| Crystal | Space group | System | observed | Method | Volume [Å³ per atom] |
|---|---|---|---|---|---|
| Pt₄GeSi₃ | Pm | (001) in-plane biaxial strain of +1% | - | PET-OMAD-S (machine-learned potential) | 15.3 |
| Sn5Ge2Si5 | Pmm2 | - | - | GFN1-xTB (tight binding) | 26.5 |
| SbF₅ (antimony pentafluoride) | P6₃/mmc | - | - | rev-vdW-DF2 | 16.5 |
| AuInSn₂ | P4mm | (001) in-plane biaxial strain of +1.5% | - | PET-OMAD-S (machine-learned potential) | 23.4 |
| TaNb₃O₈ | Pmmm | - | - | DFT (r2SCAN) | 11.8 |
| LiIr₆P₄ | P6̄m2 | - | - | DFT (LDA) | 13.8 |
| TaVN₂ | P6̄m2 | - | - | MACE-MPA-0 (machine-learned potential) | 9.9 |
| α′-Ag3In | Pm-3m | - | volume = 17.79 Å³/atom (diffraction) | r2SCAN+D4 | 18.1 |
| TiNbN2 | P4/mmm | -1.6% biaxial strain in the (001) plane | - | PET-OMAD-S (machine-learned potential) | 9.7 |
| hexagonal WO3 | P6/mmm | at 8 GPa | WO3 (P6/mmm) at ambient pressure: volume = 14.99 Å³/atom (diffraction) | MACE-MPA-0 (machine-learned potential) | 15.0 |
| LaNi2SnSi | I4mm | - | - | DFT-PBE | 18.7 |
| Tl₃GeF₇ | P4/mbm | (001) in-plane biaxial strain of -1.6% | - | DFT (r2SCAN) | 16.8 |
| In₃GaSe₄ | Cm | uniaxial [010] strain of +1.2% | - | r2SCAN+D3(BJ)-ATM | 28.6 |
| WMo | Pmmm | (100) in-plane biaxial strain of -3% | - | EAM (force field) | 15.3 |
| B2 HfRu | - | - | volume = 16.90 Å³/atom (diffraction) | PET-MAD-S 1.6 (machine-learned potential) | 17.0 |
| layered LCO | - | - | volume = 8.06 Å³/atom (diffraction) | DFT (r2SCAN) | 7.9 |
| SrCaRu₂O₆ | I4̄2m | under 12 GPa pressure | - | DFT-PBEsol | 10.9 |
| ZrSe₂ (zirconium diselenide) | P3̄m1 | uniaxial [112̄0] strain of -4.5% | - | PBE+rVV10L | 24.8 |
| SrAl₂ZrO₆ | R32 | - | - | rigid-ion Morse (force field) | 10.4 |
| AlIn₃Sb₂Bi₂ | Fmm2 | uniaxial [010] strain of +1% | - | DFT-PBE | 29.7 |
| L12 AgAu₃ | Pm3̄m | - | - | SevenNet-l3i5 (machine-learned potential) | 18.1 |
| GeSb₂SeTe₃ | R3m | (0001) in-plane biaxial strain of +0.8% | - | rev-vdW-DF2 | 29.1 |
| V₂S₂O₁₁ | C2/c | - | V2S2O11 (P21/c): volume = 13.47 Å³/atom (diffraction) | PBE+U | 13.6 |
| ZnSc₂SiO₆ | I4/m | - | - | r2SCAN+D3(BJ) | 9.6 |
| RuRhCo₆ | Pmm2 | - | - | DFT-PBEsol | 11.2 |
| rutile zinc fluoride | P4₂/mnm | - | volume = 11.55 Å³/atom (diffraction) | PBEsol+D3 | 11.4 |
| PbSi₃C₂Ge₂ | P3m1 | - | - | DFT-PBE | 16.6 |
| Hf2MoTi2N5 | Imm2 | - | - | MACE-MPA-0 (machine-learned potential) | 10.7 |
| As₂Se₃ (arsenic selenide) | C2/m | - | volume = 23.13 Å³/atom (diffraction) | MACE-MPA-0+D3(BJ) (machine-learned potential) | 24.3 |
| HfNb₃N₄ | Imm2 | (100) in-plane biaxial strain of +2% | - | DFT-PBE | 11.2 |
| AlB2-type magnesium diboride | P6/mmm | - | volume = 9.68 Å³/atom (diffraction) | PW91 | 9.6 |
| SnSiO₄ | P2 | uniaxial [100] strain of +3% | - | rigid-ion Morse (force field) | 14.9 |